Computed values

According to EV93, PtFe₅ (space group C2/m) (ferromagnetic order) has a calculated band gap of 0.00 eV.

At the r2SCAN50 level, gamma-Ge3N4 (space group Fd-3m) (-2.4% biaxial strain in the (110) plane, other dimensions held) shows an onset of strong absorption (10 per μm) of 7.980 eV, a reflectance at 589 nm of 12.82 %, a refractive index at 589 nm of 2.115, an extinction coefficient at 589 nm of 0.000, a refractive index at 193 nm of 2.381 and an extinction coefficient at 193 nm of 0.000. As measured, unstrained Ge3N4 (Fd-3m) has a refractive index of 2.4 (Brillouin scattering combined with laser ultrasonics).

At the SCAN level, NbRh (space group P2/m) shows a calculated band gap of 0.00 eV. In the lab, NbRh (L1_0, P4/mmm) shows a band gap of 0 eV (a metal, no gap).

At the r2SCAN level, Mg₅HgSTe₅ (space group Pmm2) (in the Cd₅HgSTe₅ lattice) shows an electron effective mass of 0.20 m_e.

According to r2SCAN, CdPb4S4Se (space group R3m) (+2.25% uniaxial strain along [11-20]) (remark: doubtful) has an electron effective mass of 0.19 m_e.

At the CHGNet 0.3.0 (machine-learned potential) level, cubic strontium stannate ((111) plane strained biaxially by +3%) shows an energy relative to the unstrained cell of 15.34 meV/atom and a mean in-plane stress, positive in tension of 5.474 GPa.

According to r2SCAN, Cs₃LiPd₂H₄ (space group Amm2) (remark: without LO-TO splitting) has a highest zone-center phonon of 1748 cm-1.

At the r2SCAN level, ThSnSe₃ (space group P2₁/m) shows an electron effective mass of 1.01 m_e.

At the HSE06+D3 level, C₁₄H₁₄Cl₂N₂OHg (space group P1̄) (in the C₁₄H₁₄Cl₂N₂OZn lattice) shows a calculated band gap of 2.82 eV.

According to PET-OMat-S (machine-learned potential), Li₃GaH₆ (space group C2/m) (remark: without LO-TO splitting) has a highest zone-center phonon of 1507 cm-1.

According to HSE06, KMnVF6 (space group P312) has a largest spin moment on one atom of 4.646 μB.

At the PBEsol level, NaTi₂O₄ (space group Fd3̄m) shows a formation energy of -2.83 eV/atom.

According to PET-OMat-S (machine-learned potential), MgSc3Au2 (space group P4/mmm) has a formation energy of -0.57 eV/atom.

At the r2SCAN+rVV10 level, TiCo₄Pt (space group F4̄3m) ((111) plane strained biaxially by -1.5%) (remark: doubtful) shows a density of states within about 0.2 eV of the Fermi level of 1.091 states/eV per atom, a spin polarisation near the Fermi level of -57.80 %, a largest spin moment on one atom of 1.863 μB, an orbital moment of the most magnetic element of 0.044 μB, an energy relative to the unstrained cell of 6.122 meV/atom and a mean in-plane stress, positive in tension of -5.564 GPa.

At the MACE-MPA-0 (machine-learned potential) level, MgHg₃S₄ (space group P4̄3m) shows a bulk modulus of 50 GPa.

At the r2SCAN level, W₂Ir₄CuNi (space group P4/nmm) ((001) plane strained biaxially by -1.5%) shows a strain normal to the (001) plane of 1.745 %.

According to vdW-DF-C09, MgCrF5 (space group C2/c) (on the lattice of MnCrF5) has a largest spin moment on one atom of 2.742 μB.

According to vdW-DF, TiNiAl4 (space group F222) has a calculated band gap of 0.00 eV.

At the SOGGA level, ZnCdHg₃S₂Te₃ (space group Pm) ((001) plane strained biaxially by -0.5%) shows a calculated band gap of 0.00 eV.

According to r2SCAN, Ir₇Sn (space group Fm3̄m) has a formation energy of 0.01 eV/atom.

At the r2SCAN level, TiZrCN (space group P4/mmm) shows a volume of 11.3 Å³/atom.

At the SevenNet-0 (machine-learned potential) level, scheelite-type BaWO4 (space group I41/a) shows a volume of 17.6 Å³/atom.

At the LDA level, MgCu₂SiS₄ (space group Pmn2₁) ((100) plane strained biaxially by +1.5%) shows a calculated band gap of 1.53 eV. Experimentally, unstrained MgCu2SiS4 (orthorhombic, Pmn21) has a band gap of 3.2 eV.

According to LDA, Ag (space group Im-3m) (+3.6% uniaxial strain along [001]) has a density of states within about 0.2 eV of the Fermi level of 0.281 states/eV per atom, a mean Fermi velocity of 13.73 10⁵ m/s and a uniaxial stress, positive in tension of -1.291 GPa.